V₃PdCu₃Mg [No. 99] | PET-MAD-S 1.6 (machine-learned potential) | C44 80.88 GPa
IrCu [No. 166] | PET-OMat-S (machine-learned potential) | C44 65.09 GPa | ν_H 0.320 | longitudinal acoustic velocity (polycrystalline average) 4.717 km s⁻¹ | transverse acoustic velocity v_T in polycrystalline form 2.428 km s⁻¹ | elastic Debye temperature θ_D 340.4 K
ScGaN2 [P4/mmm] | GGA-PBEsol | C44 154.5 GPa
AgHF₂ (silver hydrogen difluoride) [No. 166] | PET-MAD-S 1.6 (machine-learned potential) | C44 1.76 GPa
LuNbC₂ [No. 166] | MACE-MPA-0 (machine-learned potential) | C44 149.2 GPa
ZrZnP [P-62m] | SevenNet-l3i5 (machine-learned potential) | C44 28.08 GPa | ν_H 0.405 | longitudinal acoustic velocity (polycrystalline average) 5.046 km s⁻¹ | transverse acoustic velocity v_T in polycrystalline form 2.014 km s⁻¹ | elastic Debye temperature θ_D 266.8 K
ordered InAs₀.₅Sb₀.₅ [No. 115] | GGA-PBE (remark: doubtful) | C44 26.74 GPa | ν_H 0.302 | hardness (Vickers, empirical estimate) 2.956 GPa | longitudinal acoustic velocity (polycrystalline average) 3.571 km s⁻¹ | transverse acoustic velocity v_T in polycrystalline form 1.901 km s⁻¹ | elastic Debye temperature θ_D 197.8 K
LiFe₆Ge₃Si [No. 160] | MACE-MPA-0 (machine-learned potential) | C44 39.42 GPa
ordered ZnSe₀.₂₅Te₀.₇₅ [No. 156] | SevenNet-l3i5 (machine-learned potential) | C44 17.03 GPa | ν_H 0.318 | longitudinal acoustic velocity (polycrystalline average) 3.676 km s⁻¹ | transverse acoustic velocity v_T in polycrystalline form 1.901 km s⁻¹ | elastic Debye temperature θ_D 208.2 K
HgZn₂O₃ [No. 156] | MACE-MPA-0 (machine-learned potential) | C44 16.72 GPa | ν_H 0.387 | longitudinal acoustic velocity (polycrystalline average) 4.329 km s⁻¹ | transverse acoustic velocity v_T in polycrystalline form 1.862 km s⁻¹ | elastic Debye temperature θ_D 258.8 K
tellurium-I | SevenNet-0 (machine-learned potential) (remark: doubtful: it relaxed to a cell whose proportions differ from the given one's by over 8%) | C44 5.96 GPa | ν_H 0.056 | longitudinal acoustic velocity (polycrystalline average) 1.059 km s⁻¹ | transverse acoustic velocity v_T in polycrystalline form 0.727 km s⁻¹ | elastic Debye temperature θ_D 73.41 K; vs expt.: C44 = 30.94 GPa (trigonal, single crystal, 298 K), Poisson's ratio = 0.33 (hexagonal), longitudinal speed of sound = 2610 m/s (hexagonal, 293 K), transverse speed of sound = 1.41 km/s (polycrystal, 98% dense, ultrasonic pulse-echo), Debye temperature = 153 K (low temperature limit)
NaNbS₂ [No. 194], on the lattice of NaNbSe2 | PET-OMat-S (machine-learned potential) | C44 18.73 GPa
AlV [No. 123] | GGA-PBE | C44 121.0 GPa
CdZn4Te5 [R3m] | Stillinger-Weber (force field) | C44 17.44 GPa
ordered HgSe₀.₄Te₀.₆ [No. 119] | Stillinger-Weber (force field) | C44 19.25 GPa | ν_H 0.345 | longitudinal acoustic velocity (polycrystalline average) 2.857 km s⁻¹ | transverse acoustic velocity v_T in polycrystalline form 1.389 km s⁻¹ | elastic Debye temperature θ_D 147.3 K
Hf₃Ru₃BiAs₂ [No. 143] | MACE-MPA-0 (machine-learned potential) | C44 65.52 GPa | ν_H 0.344 | longitudinal acoustic velocity (polycrystalline average) 4.491 km s⁻¹ | transverse acoustic velocity v_T in polycrystalline form 2.188 km s⁻¹ | elastic Debye temperature θ_D 281.4 K